DFT results

| Crystal | Symmetry | System | experimental value | Theory | Result |
|---|---|---|---|---|---|
| BaCu2S2 | I4/mmm | +1.5% biaxial strain in the (001) plane | unstrained BaCu2S2 (I4/mmm): a = 3.91 Å | DFT-PBEsol | lattice parameter a 3.897 Å; c-axis lattice parameter 12.26 Å; crystallographic density D_x 5.860 g cm⁻³; average nearest-neighbor distance ⟨d_NN⟩ 2.546 Å; shortest bond length from Ba to its first coordination sphere 3.245 Å; d_max from Ba to its first coordination shell 3.245 Å |
| rhombohedral perovskite LaAlO3 | - | at 1.5 GPa | LaAlO3 (perovskite, R-3c) at ambient pressure: a = 3.78 Å, density = 6.532 g/cm³ (from unit-cell volume) | DFT-PBEsol | lattice parameter a 5.339 Å; c-axis lattice parameter 13.01 Å; crystallographic density D_x 6.633 g cm⁻³; average nearest-neighbor distance ⟨d_NN⟩ 2.011 Å; shortest bond length from La to its first coordination sphere 2.482 Å; d_max from La to its first coordination shell 2.857 Å |
| rocksalt PbTe | - | - | a = 6.454 Å (300 K), density = 8.2459 g/cm³ (cubic) | DFT-PBEsol | lattice parameter a 6.444 Å; crystallographic density D_x 8.312 g cm⁻³; average nearest-neighbor distance ⟨d_NN⟩ 3.222 Å; mean separation ⟨d⟩ between lead and its 6 closest neighbors 3.222 Å |
| zincblende CdTe | - | at 3 GPa | CdTe (F-43m) at ambient pressure: a = 6.482 Å; CdTe (sphalerite, F-43m) at ambient pressure: density = 5.8569 g/cm³ (298 K, X-ray density) | DFT-r2SCAN | lattice parameter a 6.421 Å; crystallographic density D_x 6.023 g cm⁻³; average nearest-neighbor distance ⟨d_NN⟩ 2.780 Å; shortest bond length from Te to its first coordination sphere 2.780 Å; d_max from Te to its first coordination shell 2.780 Å; volumetric change -6.154 % |
| CsCl-type LiAg | Pm-3m | - | a = 3.174 Å (cubic), density = 5.99 g/cm³ (CsCl type) | DFT-PBEsol | lattice parameter a 3.110 Å; crystallographic density D_x 6.340 g cm⁻³; average nearest-neighbor distance ⟨d_NN⟩ 2.693 Å |
| bcc Ta | - | at 16 GPa | Ta (Im-3m) at ambient pressure: density = 16.65 g/cm³ (initial density of shock-compression samples); Ta (bcc, Im-3m) at ambient pressure: a = 3.303 Å (bulk) | DFT-PBEsol | lattice parameter a 3.208 Å; crystallographic density D_x 18.19 g cm⁻³; average nearest-neighbor distance ⟨d_NN⟩ 2.779 Å; shortest bond length from Ta to its first coordination sphere 2.779 Å; d_max from Ta to its first coordination shell 2.779 Å; volumetric change -6.662 % |
| B2NP | No. 156 | +2.4% [1-100] uniaxial strain | - | DFT-PBEsol | lattice parameter a 2.924 Å; c-axis lattice parameter 4.845 Å; crystallographic density D_x 3.128 g cm⁻³; average nearest-neighbor distance ⟨d_NN⟩ 1.687 Å; shortest bond length from P to its first coordination sphere 1.851 Å; d_max from P to its first coordination shell 1.971 Å |
| O3-NaRhO2 | R-3m | +3% biaxial strain in the (0001) plane | unstrained NaRhO2 (R-3m): a = 3.097, c = 15.527 Å (diffraction) | DFT-PBEsol | lattice parameter a 3.220 Å; c-axis lattice parameter 14.88 Å; crystallographic density D_x 5.886 g cm⁻³; average nearest-neighbor distance ⟨d_NN⟩ 2.167 Å; shortest bond length from O to its first coordination sphere 2.085 Å; d_max from O to its first coordination shell 2.085 Å |
| CuAu-I GaAlAs2 | - | - | - | DFT-PBEsol | lattice parameter a 4.010 Å; c-axis lattice parameter 5.663 Å; crystallographic density D_x 4.496 g cm⁻³; average nearest-neighbor distance ⟨d_NN⟩ 2.454 Å; shortest bond length from As to its first coordination sphere 2.453 Å; d_max from As to its first coordination shell 2.456 Å |
| GaAlN2 | No. 156 | +2% (0001) biaxial strain | - | DFT-PBEsol | lattice parameter a 3.209 Å; c-axis lattice parameter 5.043 Å; crystallographic density D_x 4.605 g cm⁻³; average nearest-neighbor distance ⟨d_NN⟩ 1.924 Å; shortest bond length from Ga to its first coordination sphere 1.956 Å; d_max from Ga to its first coordination shell 1.966 Å |
| zincblende InP | - | at 6 GPa | InP (cubic, F-43m) at ambient pressure: density = 4.79 g/cm³; InP (zincblende, F-43m) at ambient pressure: a = 5.869 Å (table headed low temperature) | DFT-PBEsol | lattice parameter a 5.728 Å; crystallographic density D_x 5.152 g cm⁻³; average nearest-neighbor distance ⟨d_NN⟩ 2.480 Å; shortest bond length from P to its first coordination sphere 2.480 Å; d_max from P to its first coordination shell 2.480 Å; volumetric change -7.233 % |
| YAl2 | No. 227 | - | a = 7.86 Å (MgCu2 type (C15)), density = 3.933 g/cm³ (X-ray density) | DFT-PBEsol | lattice parameter a 7.807 Å; crystallographic density D_x 3.988 g cm⁻³; average nearest-neighbor distance ⟨d_NN⟩ 2.919 Å |
| TiWMoNi | F-43m | - | - | DFT-PBEsol | lattice parameter a 6.110 Å; crystallographic density D_x 11.25 g cm⁻³; average nearest-neighbor distance ⟨d_NN⟩ 2.646 Å |
| anti-NiAs-type NbN | - | +2% (0001) biaxial strain | unstrained NbN (hexagonal): density = 8.4 g/cm³; unstrained NbN (hexagonal, P63/mmc): a = 2.968, c = 5.548 Å | DFT-PBEsol | lattice parameter a 3.018 Å; c-axis lattice parameter 5.447 Å; crystallographic density D_x 8.264 g cm⁻³; average nearest-neighbor distance ⟨d_NN⟩ 2.211 Å; shortest bond length from Nb to its first coordination sphere 2.211 Å; d_max from Nb to its first coordination shell 2.211 Å |
| ScAlN2 | No. 123 | +1.2% [110] uniaxial strain | - | DFT-PBEsol | lattice parameter a 3.049 Å; c-axis lattice parameter 4.298 Å; crystallographic density D_x 4.156 g cm⁻³; average nearest-neighbor distance ⟨d_NN⟩ 2.140 Å; shortest bond length from Al to its first coordination sphere 2.140 Å; d_max from Al to its first coordination shell 2.171 Å |
| 2H delafossite CuGaO2 | - | - | CuGaO2 (R-3m): density = 6.034 g/cm³ (X-ray) | DFT-PBEsol | lattice parameter a 2.969 Å; c-axis lattice parameter 11.42 Å; crystallographic density D_x 6.294 g cm⁻³; average nearest-neighbor distance ⟨d_NN⟩ 1.880 Å |
| scheelite-type BaMoO4 | - | at 3 GPa | BaMoO4 (I41/a) at ambient pressure: a = 5.56 Å (powder XRD); BaMoO4 (scheelite, I41/a) at ambient pressure: density = 4.975 g/cm³ | DFT-PBEsol | lattice parameter a 5.513 Å; c-axis lattice parameter 12.36 Å; crystallographic density D_x 5.258 g cm⁻³; average nearest-neighbor distance ⟨d_NN⟩ 1.921 Å; shortest bond length from Mo to its first coordination sphere 1.772 Å; d_max from Mo to its first coordination shell 1.772 Å |
| AlBN2 | No. 115 | - | - | DFT-PBEsol | lattice parameter a 2.795 Å; c-axis lattice parameter 4.125 Å; crystallographic density D_x 3.391 g cm⁻³; average nearest-neighbor distance ⟨d_NN⟩ 1.692 Å |
| rock-salt LaP | Fm-3m | - | a = 6.02 Å (cubic), density = 5.22 g/cm³ | DFT-PBEsol | lattice parameter a 5.977 Å; crystallographic density D_x 5.285 g cm⁻³; average nearest-neighbor distance ⟨d_NN⟩ 2.988 Å; shortest bond length from P to its first coordination sphere 2.988 Å; d_max from P to its first coordination shell 2.988 Å |
| hcp Zn | No. 194 | +3% (11-20) biaxial strain | unstrained Zn (distorted hcp, P63/mmc): density = 7.14 g/cm³ (298 K); unstrained Zn (hexagonal, P63/mmc): a = 2.7, c = 5 Å | DFT-PBEsol | lattice parameter a 2.645 Å; crystallographic density D_x 7.247 g cm⁻³; average nearest-neighbor distance ⟨d_NN⟩ 2.569 Å |
| B2 PdCu | - | at 5 GPa | PdCu (CsCl type, Pm-3m) at ambient pressure: a = 2.99 Å | DFT-PBEsol | lattice parameter a 2.937 Å; crystallographic density D_x 11.14 g cm⁻³; average nearest-neighbor distance ⟨d_NN⟩ 2.543 Å; shortest bond length from Cu to its first coordination sphere 2.543 Å; d_max from Cu to its first coordination shell 2.543 Å; volumetric change -2.494 % |
| BaAlGe | No. 187 | - | a = 4.351, c = 5.14 Å (experimental lattice constant quoted from Evans et al.) | DFT-PBEsol | lattice parameter a 4.334 Å; c-axis lattice parameter 5.066 Å; crystallographic density D_x 4.773 g cm⁻³; average nearest-neighbor distance ⟨d_NN⟩ 2.855 Å |
| trigonal Mg3Bi2 | - | - | a = 4.675, c = 7.39 Å (hexagonal), density = 5.95 g/cm³ | DFT-PBEsol | lattice parameter a 4.655 Å; c-axis lattice parameter 7.333 Å; crystallographic density D_x 5.924 g cm⁻³; average nearest-neighbor distance ⟨d_NN⟩ 2.956 Å |
| Nb | Im-3m | - | a = 3.301 Å (bcc, 293 K, hydrogen-free), density = 8.55 g/cm³ (annealed sheet) | DFT-PBEsol | lattice parameter a 3.269 Å; crystallographic density D_x 8.831 g cm⁻³; average nearest-neighbor distance ⟨d_NN⟩ 2.831 Å; mean separation ⟨d⟩ between niobium and its 8 closest neighbors 2.831 Å |
| HfSiC2 | No. 160 | -0.5% (0001) biaxial strain | - | DFT-PBEsol | lattice parameter a 3.272 Å; c-axis lattice parameter 16.76 Å; crystallographic density D_x 7.393 g cm⁻³; average nearest-neighbor distance ⟨d_NN⟩ 1.962 Å; shortest bond length from Si to its first coordination sphere 1.889 Å; d_max from Si to its first coordination shell 1.974 Å |
| fcc Pd | - | - | a = 3.891 Å (fcc, powder, 298 K, X-ray diffraction), density = 12 g/cm³ (cubic, 293 K) | DFT-PBEsol | lattice parameter a 3.880 Å; crystallographic density D_x 12.10 g cm⁻³; average nearest-neighbor distance ⟨d_NN⟩ 2.743 Å |
| hexagonal GaN | - | - | a = 3.189, c = 5.184 Å (α), density = 6.07 g/cm³ (hexagonal) | DFT-PBEsol | lattice parameter a 3.181 Å; c-axis lattice parameter 5.184 Å; crystallographic density D_x 6.120 g cm⁻³; average nearest-neighbor distance ⟨d_NN⟩ 1.945 Å; mean separation ⟨d⟩ between gallium and its 4 closest neighbors 1.947 Å |
| MgZn2S3 | No. 119 | - | - | DFT-PBEsol | lattice parameter a 3.849 Å; c-axis lattice parameter 16.44 Å; crystallographic density D_x 3.425 g cm⁻³; average nearest-neighbor distance ⟨d_NN⟩ 2.348 Å |
| TiRhAl2 | No. 123 | - | - | DFT-PBEsol | lattice parameter a 3.878 Å; c-axis lattice parameter 3.870 Å; crystallographic density D_x 5.842 g cm⁻³; average nearest-neighbor distance ⟨d_NN⟩ 2.739 Å |
| D022 NbPd3 | - | - | a = 3.87, c = 7.96 Å (diffraction) | DFT-PBEsol | lattice parameter a 3.878 Å; c-axis lattice parameter 7.963 Å; crystallographic density D_x 11.43 g cm⁻³; average nearest-neighbor distance ⟨d_NN⟩ 2.742 Å |
| hexagonal MgB2 | - | - | a = 3.086, c = 3.522 Å (hexagonal), density = 2.63 g/cm³ (hexagonal, theoretical density) | DFT-PBEsol | lattice parameter a 3.067 Å; c-axis lattice parameter 3.489 Å; crystallographic density D_x 2.683 g cm⁻³; average nearest-neighbor distance ⟨d_NN⟩ 2.009 Å; mean separation ⟨d⟩ between magnesium and its 12 closest neighbors 2.486 Å |
| antifluorite Mg2Sn | No. 225 | - | a = 6.765 Å (300 K), density = 3.53 g/cm³ (298 K) | DFT-PBEsol | lattice parameter a 6.743 Å; crystallographic density D_x 3.625 g cm⁻³; average nearest-neighbor distance ⟨d_NN⟩ 2.920 Å; mean separation ⟨d⟩ between tin and its 8 closest neighbors 2.920 Å |